Within PET-MAD-S 1.6 (machine-learned potential), ScInGaN3 in C2/c, No. 15 is found to have a formation energy from the elements of -0.7 eV per atom. CsLuF4 in R-3m, No. 166 was studied in PET-MAD-S 1.6 (machine-learned potential), where its lowest zone-center optical phonon frequency (negative if imaginary) equals 53.78 1/cm. Ga3AlP3As in Cm, No. 8 (+1.5% uniaxial strain along [010]) was studied in GFN1-xTB (tight binding), where its average volume per atom equals 23 Å3/atom. Within LAK, Ga4Al3As7 in R3m, No. 160 (R3m order with 29% unlike pairs) (remark: doubtful: it includes the strain energy of another functional's geometry) is found to have a total energy with respect to the R3m configuration with 14% unlike-atom pairs of 0.443 meV per atom. RuCo8Ni in P3m1, No. 156 was studied in GGA-PBEsol, where its average volume per atom equals 11 Å3/atom. Within r2SCAN+SOC, B-alpha CsSnI3 (-0.8% uniaxial strain along [001]) is found to have an average volume per atom of 48 Å3/atom. As measured, unstrained CsSnI3 (Pnma) has a volume of 43.59 Å³/atom (300 K, diffraction). Rb2SrPbBr6 in P2_1/c, No. 14 (-1.2% uniaxial strain along [100]) was studied in PET-OMat-S (machine-learned potential), where its average volume per atom equals 40 Å3/atom. NiSi2 in Fm-3m was studied in WC, where its density of states within about 0.2 eV of the Fermi energy equals 0.304 states/eV per atom and its average vF equals 6.846 10⁵ m/s. Within GGA-PBE, Ge3SiO8 in Pmm2, No. 25 is found to have a theoretical band-gap energy of 1.9 eV. Within GGA-PBE, Cr6Ga2Al3 in P6_3mc, No. 186 is found to have a total magnetic moment per atom of 0.0 μ_B/atom. Within MACE-MPA-0 (machine-learned potential), Cu2GaAlO4 in P-3m1, No. 164 (+1% biaxial strain in the (0001) plane) (remark: without LO-TO splitting) is found to have a highest phonon wavenumber at q = 0 (without LO–TO splitting) of 719 1/cm. Ho2FeSe4 in Fd-3m, No. 227 was studied in GGA-PBE, where its average volume per atom equals 27 Å3/atom. ScTaTi4 in F-43m, No. 216 was studied in GGA-PBE, where its average volume per atom equals 19 Å3/atom. WSnS4 in P-6m2 was studied in rev-vdW-DF2, where its average volume per atom equals 20 Å3/atom. Within HSE06@PBE, MgZnO2 in Pmmn, No. 59 (+2% biaxial strain in the (010) plane, other dimensions held) is found to have a theoretical direct band gap of 4.440 eV. Experimentally, MgZnO2 (alloy, P63mc) has a band gap of 4.5 eV (film). Within GGA-PBEsol, AlB2-type WB2 (remark: without LO-TO splitting) is found to have a highest phonon wavenumber at q = 0 (without LO–TO splitting) of 860 1/cm.